Computed values

[optB86b-vdW] monoclinic Ba-Au-In compound Ba2AuIn3 [Cm], (001) in-plane biaxial strain of +1.5%: density of states within about 0.2 eV of the Fermi level = 0.690 states/eV per atom
[PBEsol+DMFT] tetragonal iron gallium telluride (FeGa2Te4) [P-42m], uniaxial strain ε = -1.2% along [001] (remark: not the ground state): theoretical band gap = 0.00 eV
[OFR2] rhombohedral Sr-Al-Sn compound Sr2Al3Sn [R-3m] (remark: doubtful: it includes the strain energy of another functional's geometry): formation energy = -0.38 eV per atom
[r²SCAN] tetragonal Mg-Cu-Zn compound Mg4CuZn [I422]: Drude plasma energy (mean over directions) = 6.701 eV, Drude plasma energy (in the basal plane) = 6.822 eV, Drude plasma energy (along c) = 6.451 eV, resistivity times mean free path, ρλ (mean over directions) = 11.84 10⁻¹⁶ Ω m², resistivity times mean free path, ρλ (in the basal plane) = 11.49 10⁻¹⁶ Ω m², resistivity times mean free path, ρλ (along c) = 12.60 10⁻¹⁶ Ω m²
[r²SCAN] rock-salt HfN [Fm-3m], +0.8% uniaxial strain along [111]: volume = 11.6 Å³ per atom [experiment: unstrained HfN (Fm-3m): volume = 11.53 Å³/atom (diffraction)]
[PET-OMat-S (machine-learned potential)] BaPdSb [P-6m2]: lowest optical phonon at the zone centre (negative if imaginary) = 58.38 cm⁻¹
[GGA-PBEsol] rhombohedral zinc zirconium fluoride (ZnZrF6) [R-3] (remark: doubtful): lattice constant a = 5.677 Å, lattice constant c = 13.95 Å, mean distance from the Zn site to its 6 nearest neighbours = 2.019 Å
[TASK] tetragonal Zn4As2IBr [I-4], (100) in-plane biaxial strain of -1.6%: theoretical band gap = 2.73 eV
[GGA-PBEsol] monoclinic In-Ag-Bi compound InAg2Bi [Pm], at 8 GPa: volume = 20.2 Å³ per atom
[SCAN] 2H delafossite CuAlO2 (remark: doubtful): hole mass (harmonic mean over directions) = 4.959 m_e [experiment: CuAlO2 (delafossite 3R, R-3m): hole mass = 0.9 m_e (single crystal, in the basal plane, 300 K, ARPES)]
[r²SCAN] Cu3Au-type NbIr3: lattice constant a = 3.899 Å, density = 18.75 g/cm³, mean distance to the nearest neighbour = 2.757 Å [experiment: a = 3.893 Å (diffraction), density = 18.8 g/cm³ (L12)]
[HSE06+D3(BJ)] triclinic PdGe2TeS4Se [P1], in the unit cell of PdPt2TeS4Se: theoretical band gap = 0.00 eV